First-principles data

compound & symmetry & case & method & cell volume per atom [Å^3/atom] & experiment \\
\hline
Mn$_2$Co$_4$AlGe & P4/mmm, No. 123 & under uniaxial strain of +1.5% in the [001] direction & PET-OMat-S (machine-learned potential) & 12 & - \\
Sn4PbSiN2 & P2/m & - & TM & 19 & - \\
Cs$_2$NaScCl$_6$ double perovskite & Fm$\bar{3}$m, No. 225 & - & HSE & 30 & - \\
ScCuAl$_4$Ge$_2$ & R$\bar{3}$m, No. 166 & - & GGA-PBEsol & 18 & - \\
CsRbSn2O3 & R-3m & - & r²SCAN-L & 25 & - \\
NbCu$_3$Al$_8$ & C222, No. 21 & at p = 12 GPa & MACE-MPA-0 (machine-learned potential) & 15 & - \\
Mn$_4$Fe$_2$GaGe & Pmmm, No. 47 & - & GGA-PBEsol & 12 & - \\
Nb$_3$W$_5$ & Im$\bar{3}$m, No. 229 & - & GGA-PBEsol & 16 & - \\
C$_{14}$H$_{12}$N$_2$S$_4$ & P$\bar{1}$, No. 2 & - & r²SCAN+D3(BJ) & 11 & - \\
MgCd$_3$O$_4$ & Cmmm, No. 65 & ordered P2/m structure & HSE & 12 & - \\
In$_5$Ga$_3$N$_8$ & C2/m, No. 12 & - & GFN1-xTB (tight binding) & 13 & - \\
C$_3$H$_3$BrO$_2$ & Cmc2$_1$, No. 36 & - & MACE-MPA-0+D3(BJ) (machine-learned potential) & 13 & volume = 12.01 Å³/atom (100 K, diffraction) \\
Y$_2$N & P6$_3$mc, No. 186 & - & GGA-PBEsol & 20 & - \\
Ge$_4$SeTe$_3$ & Pm, No. 6 & at p = 6 GPa & DFT-LDA & 23 & - \\
SrCaAu$_2$Ga$_2$ & P$\bar{3}$m1, No. 164 & under uniaxial strain of -3% in the [0001] direction & r²SCAN & 23 & - \\
CrS & P6$_3$/mmc, No. 194 & -1.2% (0001) biaxial strain & r²SCAN & 15 & unstrained CrS (P63/mmc): volume = 14.81 Å³/atom (diffraction) \\
HfSeTe & I2$_1$2$_1$2$_1$, No. 24 & - & HSE & 38 & - \\
HfZr$_2$Hg$_3$ & I4/mmm, No. 139 & - & r²SCAN & 21 & - \\
HfNbCoGe$_2$ & C2/m, No. 12 & +1% (001) biaxial strain & r²SCAN & 16 & - \\
Ge$_6$Se$_5$ & C2/m, No. 12 & - & MACE-MPA-0 (machine-learned potential) & 24 & - \\
C12H4Cl4S4 & P21/c & at 3 GPa & rVV10 & 13 & C12H4Cl4S4 (P21/c) at ambient pressure: volume = 14.94 Å³/atom (123 K, diffraction) \\
RbGaHf$_2$O$_6$ & P4/mmm, No. 123 & +4.5% (110) biaxial strain & r²SCAN & 15 & - \\
Ge$_3$Bi$_2$Te$_6$ & R$\bar{3}$m, No. 166 & - & rev-vdW-DF2 & 30 & Ge3Bi2Te6 (R3m): volume = 28.37 Å³/atom (diffraction) \\
C$_6$HCl$_2$N$_3$O$_6$ & C2, No. 5 & at p = 1.5 GPa & PET-OMAD-S+D3(BJ) (machine-learned potential) & 12 & - \\